Simulation summary

Formula, Space group, System, Theory, Result, lab value
ordered Ga₀.₅Al₀.₅N, "C222, #21", "-0.5% in-plane biaxial strain, (110)-oriented (pseudocubic {100})", HSE06@PBE, calculated widest band gap in the vicinity of the Fermi level 3.975 eV; calculated electronic gap between occupied and empty levels 3.975 eV, -
ordered MoS₀.₅Se₁.₅, "P3m1, #156", "chlorine dopant on a sulfur site (ClS), 1 of 4 replaced", PBE+D3(BJ), substitutional energy 1.2 eV, -
Ga₅AlAs₆, "R3, #146", "neutral arsenic vacancy defect (VAs) (site 4 of 4), relative to the pure elements, supercell of 48 atoms", PET-OMat-S (machine-learned potential), E_form 2.9 eV, -
Mg2BrCl3, -, sheet, SevenNet-0 (machine-learned potential), E_mix (reference: MgCl₂ and MgBr₂ sheets of the same type) 10.44 meV/atom, -
SnGe₂, "P3m1, #156", "boron dopant on a germanium site (BGe) (next to 4 Ge), 1 of 16 replaced", r²SCAN, substitutional energy 1.5 eV, -
Mo₃TlTe₃ (0001), "P6₃/m, #176", film 11.4 angstroms in thickness, PBEsol, specific surface energy 0.9 J m⁻², -
Ruddlesden-Popper Ba2ZrO4, I4/mmm, "(001) surface, 6.7 Å film", PBEsol, conduction band minimum below the vacuum level 1.1 eV, -
ordered MoS₁.₅Se₀.₅, "Pm, #6", -, r²SCAN, m_h* (harmonic average over directions) 0.771 m_e, -
NaYS2, R-3m, "(11-20) surface, 3.9 Å film", HSE06@PBE, calculated bandgap energy 4.2 eV, "NaYS2 (R-3m): band gap = 4.01 eV (doped, band edge in photoluminescence excitation)"
In2AlP2Sb, Imm2, "Sn substituting for Sb, 1 in 5", r²SCAN, calculated widest band gap in the vicinity of the Fermi level 0.258 eV; calculated electronic gap between occupied and empty levels 0.000 eV, -
AuNiSb₂, "P3̄m1, #164", -, PBE, electronic DOS in a window of about ±0.2 eV centered on the Fermi energy 0.446 states/eV per atom; Fermi velocity averaged over the Fermi surface 6.551 10⁵ m/s, -
FeCl2, R-3m, "sheet, 1 layer", LDA (VWN), magnetic moment per atom 1.3 μB per atom, -